With r²SCAN+rVV10, we obtain for Hf3WN in Cmcm, orthorhombic an atomic volume of 16.6 Å³ per atom.
With DFT (r2SCAN), we obtain for Co2PdPt in I-4, tetragonal an atomic volume of 13.2 Å³ per atom.
With DFT (r2SCAN), we obtain for PbGeO3 in R-3, rhombohedral an atomic volume of 16.1 Å³ per atom. Experiment gives PbGeO3 (P2/c) a volume of 15.95 Å³/atom (diffraction).
Calculations on Na2MoO3(SeO3) in P213, cubic with r²SCAN+U yield an atomic volume of 14.5 Å³ per atom. Experiment gives Na2MoO3(SeO3) (P213) a volume of 14.69 Å³/atom (diffraction).
With r²SCAN+D3, we obtain for RbOH in Cmc21, orthorhombic an atomic volume of 15.3 Å³ per atom.
Calculations on Cs2CdTl7 in P42/mcm with DFT (r2SCAN) yield an atomic volume of 36.2 Å³ per atom.
With DFT (PBE), we obtain for Fe3CoB2 in Fmm2, orthorhombic an atomic volume of 8.9 Å³ per atom.
With DFT (r2SCAN), we obtain for Lu2CuRuO6 in P21/m, monoclinic an atomic volume of 11.0 Å³ per atom.